| Compound | Symmetry | Case | Theory | Remark | Volume per atom [Å³ per atom] | expt. |
|---|---|---|---|---|---|---|
| rhombohedral Cu₃AsSe₃S | R3m | at 1 GPa | HSE12s | - | 20.6 | - |
| La6Cu2SiGeSe14 | P3 | -2.4% uniaxial strain along [1-100] | DFT (r2SCAN) | - | 25.6 | - |
| hexagonal IrCu₃ | P6̄m2 | - | r2SCAN+SOC | - | 12.5 | - |
| rhombohedral Ca₂BN₂I | R3̄m | - | PET-OMAD-S (machine-learned potential) | - | 19.6 | - |
| trigonal TePI | P3m1 | - | PET-OMat-S+D3(BJ) (machine-learned potential) | - | 29.4 | - |
| Mo3C2P | R32 | - | OFR2 | - | 11.7 | - |
| cubic MgPdCuGa | F4̄3m | - | revTPSS | - | 14.3 | - |
| cubic WRu₂Zn | Fm3̄m | at 2.5 GPa | DFT (r2SCAN) | - | 13.9 | - |
| Y3Au2Ga | P4/mmm | +0.75% uniaxial strain along [100] | MACE-MPA-0 (machine-learned potential) | - | 23.4 | - |
| MoSiGe | P3212 | - | rev-vdW-DF2 | - | 14.6 | - |
| Al5PSb4 | R3m | at 1.5 GPa | DFT (PBEsol) | - | 26.8 | - |
| Na2CuBi | Cmcm | - | r2SCAN50+SOC | - | 25.7 | - |
| monoclinic Y₆C₂NO₃ | C2/m | at 4 GPa | DFT (r2SCAN) | - | 14.5 | - |
| tetragonal Fr₂MoOI₅ | I4mm | under uniaxial strain of -4.5% in the [110] direction | hybrid DFT (HSE06) | not the ground state | 45.0 | - |
| Ba2CuO3 | Immm | - | DFT (PBEsol) | - | 16.5 | - |
| rhombohedral CaZnBr₂ | R3̄m | - | PET-OMAD-S (machine-learned potential) | - | 38.0 | - |
| orthorhombic BaSrZnAs₂ | Cmc2₁ | - | hybrid DFT (HSE06) | - | 29.0 | - |
| SnSi6C7 | I-4m2 | - | DFT (PBEsol) | - | 11.0 | - |
| monoclinic BaSrCu₄O₆ | C2/m | - | DFT (r2SCAN) | - | 14.1 | - |
| B2 RuHf | - | - | MS0 | - | 16.6 | volume = 16.77 Å³/atom (diffraction) |
| tetragonal Ba₂Lu₂O₅ | P4/mmm | - | MACE-MPA-0 (machine-learned potential) | - | 17.6 | - |
| HgTl2Cl2 | I4/mmm | - | DFT (r2SCAN) | - | 36.3 | - |
| rhombohedral Ba₂CoGa | R3m | - | r2SCAN+rVV10 | - | 34.5 | - |
| monoclinic CdSnS₂ | C2/m | -2.4% biaxial strain parallel to (001) | DFT (r2SCAN) | - | 21.9 | - |